{"compound": "TiNi4", "space_group": "#87", "system": "(110)-oriented surface, 4.0 Å thick", "method": "hybrid DFT (HSE06)", "E_vac − E_F [eV]": 4.5}
{"compound": "Sc3PdO", "system": "(100) thin film, ~9 Å thick, indexed on the ordered crystal's axes", "method": "HSEsol+SOC", "calculated band gap [eV]": 0.0}
{"compound": "Ba2Pt2Al", "space_group": "#166", "method": "MS0", "average DOS within approximately ±0.2 eV of the Fermi level [states/eV per atom]": 0.671}
{"compound": "Ti3Ga2N", "space_group": "#213", "system": "(001)-oriented surface, 10.2 Å thick", "method": "hybrid DFT (HSE06)", "average DOS within approximately ±0.2 eV of the Fermi level [states/eV per atom]": 0.401}
{"compound": "TiIrCo6", "space_group": "#123", "system": "neutral Co vacancy (V_Co) (next to 8 Co and 4 Ti), calculated in a cell of 32 atoms", "method": "DFT (r2SCAN)", "remark": "doubtful", "average outward movement of the atoms coordinating the defect site [Å]": -0.019, "maximum host-atom displacement Δr_max [Å]": 0.136}
{"compound": "Ba3NiRu2Ir3Sb6", "space_group": "#22", "method": "PET-OMat-S (machine-learned potential)", "B_0 [GPa]": 60}
{"compound": "BiRu2AlO6", "space_group": "#146", "system": "In-on-Al substitution (In_Al), 1 out of 4", "method": "DFT (r2SCAN)", "remark": "doubtful", "energy of substitution [eV]": 3.4}
{"compound": "Sr2Au3Ga6", "space_group": "#157", "system": "neutral native Au interstitial (Au_i), calculated in a cell of 33 atoms", "method": "HISS", "average DOS within approximately ±0.4 eV of the Fermi level [states/eV per atom]": 0.323}
{"compound": "Li5Y3", "space_group": "#38", "method": "DFT (PBEsol)", "B_0 [GPa]": 25}
{"compound": "Cd2ZnSeTe2", "space_group": "I-4m2", "system": "(100) surface, 4.4 Å film", "method": "DFT (PBEsol)", "IP [eV]": 5.3}
{"compound": "Pd3NiSe8", "space_group": "#12", "system": "2D sheet, 2 monolayers", "method": "r²SCAN+D3(BJ)", "E_vac − E_F [eV]": 5.1}
{"compound": "GeSiN2O", "space_group": "#25", "system": "neutral Ge vacancy (V_Ge), calculated in a cell of 40 atoms", "method": "hybrid DFT (HSE06)", "average outward movement of the atoms coordinating the defect site [Å]": 0.115, "maximum host-atom displacement Δr_max [Å]": 0.236}
{"compound": "GdNbO4", "space_group": "#15", "system": "Ag-on-Nb substitution (Ag_Nb), 1 out of 4", "method": "CAM-B3LYP", "remark": "doubtful", "calculated widest gap in the density of states around E_F [eV]": 4.871, "experimental value": "GdNbO4 (C2/c): optical gap 4.93 eV (from a fit that allows for excitons, at an unstated temperature, by diffuse reflectance, on a powder)"}
{"compound": "BaMgLaBiO5", "space_group": "#44", "method": "DFT (r2SCAN)", "hole effective mass m_h* harmonically averaged over directions [m_0]": 1.733}
{"compound": "InSnBi", "space_group": "#156", "method": "HSE12s", "average DOS within approximately ±0.2 eV of the Fermi level [states/eV per atom]": 0.471, "mean magnitude of the group velocity on the Fermi surface [10⁵ m/s]": 12.18}
{"compound": "YPd3Au4", "space_group": "#71", "system": "(100)-oriented surface, 9.9 Å thick", "method": "DFT (r2SCAN)", "E_vac − E_F [eV]": 4.4}
{"compound": "MnGaAl2", "space_group": "I4/mmm", "system": "(100) surface, 5.6 Å film", "method": "DFT (PBEsol)", "E_surf [J/m²]": 1.6}
{"compound": "ZrTiNbN3", "space_group": "#15", "system": "(010)-oriented surface, 4.7 Å thick", "method": "hybrid DFT (HSE06)", "E_vac − E_F [eV]": 2.8}
{"compound": "Sr2Ir4InGe3", "space_group": "#115", "system": "neutral Ir vacancy (V_Ir) (site 1 of 3), 30 atoms per supercell, pure elements as reference", "method": "SevenNet-l3i5 (machine-learned potential)", "formation energy E_f [eV]": 0.8}
{"compound": "CaPbGeO4", "space_group": "#43", "method": "DFT (r2SCAN)", "mean atomic volume [Å3/atom]": 15}
{"compound": "IrB", "system": "(11-20) thin film, around 14 angstroms thick, outermost iridium swapped out for ruthenium", "method": "HISS", "E_vac − E_F [eV]": 4.6}
{"compound": "SrCaMg5Ag", "space_group": "#6", "method": "DFT (r2SCAN)", "remark": "doubtful: the cell and its end members may not have kept one structure", "energy of mixing ΔE_mix (reference states: SrCaAg6 and SrCaMg6, both in space group Pmm2) [meV atom⁻¹]": -24.20}
{"compound": "Co4NiAl5", "space_group": "#123", "method": "MEAM (force field)", "elastic constant C44 [GPa]": 132.9, "ν_H": 0.245, "polycrystalline longitudinal sound velocity [km/s]": 6.949, "polycrystalline transverse sound velocity [km/s]": 4.038, "Debye temperature from elastic constants [K]": 586.6}
{"compound": "CaY2Se4", "space_group": "#74", "system": "(110)-oriented surface, 11.6 Å thick", "method": "r²SCAN+rVV10", "E_surf [J/m²]": 0.6}
{"compound": "Sr2ZnPAs", "system": "(100) thin film, about 14 Å thick, orientation given in the ordered crystal's axes, with antimony in place of the outermost phosphorus", "method": "DFT (r2SCAN)", "E_vac − E_F [eV]": 3.3}
{"compound": "Ca2RuZn3", "space_group": "R-3m", "method": "DFT (PBEsol)", "average DOS within approximately ±0.4 eV of the Fermi level [states/eV per atom]": 0.512}
{"compound": "V3W6Cr2", "system": "(110) film, about 8 Å thick (on the ordered crystal's own axes), with Mo for the outermost Cr", "method": "DFT (r2SCAN)", "E_vac − E_F [eV]": 4.6}
{"compound": "Ba5As2", "space_group": "#15", "system": "(001)-oriented surface, 8.6 Å thick", "method": "DFT (r2SCAN)", "mean distance to the closest neighbouring atom [Å]": 3.195, "vertical distance between the film's topmost and bottommost nuclei [Å]": 7.463, "minimum nearest-neighbour distance [Å]": 3.150}
{"compound": "CaV2Ga4", "space_group": "#139", "method": "HISS", "average DOS within approximately ±0.4 eV of the Fermi level [states/eV per atom]": 0.322}
{"compound": "YAu8Al2", "space_group": "#12", "method": "N12", "average DOS within approximately ±0.4 eV of the Fermi level [states/eV per atom]": 0.293}
{"compound": "USiS", "space_group": "#129", "system": "(100)-oriented surface, 9.3 Å thick", "method": "DFT (PBEsol)", "magnetization M [μ_B/atom]": 0.6}
{"compound": "ordered Sn0.125Ge0.625Si0.25", "space_group": "#25", "system": "In-on-Sn substitution (In_Sn), 1 out of 4", "method": "DFT (r2SCAN)", "cell parameter a [Å]": 4.024, "cell parameter along the b axis [Å]": 8.097, "c-axis length [Å]": 5.753, "mean dopant–neighbour distance over the 4 closest atoms [Å]": 2.577, "lattice volume change on a per-atom basis [%]": -0.069}